1. MgSnSSe (R3m), (11-20) surface, 5.9 Å film: HSE06@PBE IP 5.22 eV
2. gamma-MoC (P-6m2), Fe substituting for Mo, 25% Fe: GGA-PBEsol lattice parameter a 2.838 Å, unit cell dimension c 2.748 Å, ⟨d_NN⟩ (dopant site, 6-fold coordination) 2.128 Å, ΔV/V (per-atom volumes) -5.628 %
3. RbFe2As2 (I4/mmm, No. 139): GGA-PBEsol formation enthalpy -0.30 eV per atom
4. AlCu, film with its surfaces parallel to the (11-20) planes, thickness of about 10 Å, with substitution of the outermost Al by Sn: GGA-PBEsol DOS within ~0.2 eV of E_F 0.223 states/eV per atom
5. Si2GeO6 (C2, No. 5): r²SCAN formation enthalpy -2.62 eV per atom
6. Ti3WCN (Imm2): GGA-PBE DOS within ~0.2 eV of E_F 0.427 states/eV per atom
7. GaAlO3 (R3c, No. 161), (11-20) slab, 9.8 Å thick layer: HSE06@PBE CBM depth below vacuum 4.43 eV
8. α-LiAlO2: rigid-ion Morse (force field) atomic volume 7.9 Å3/atom [experimental value: LiAlO2 (P41212): volume 10.43 Å³/atom (345 K, diffraction)]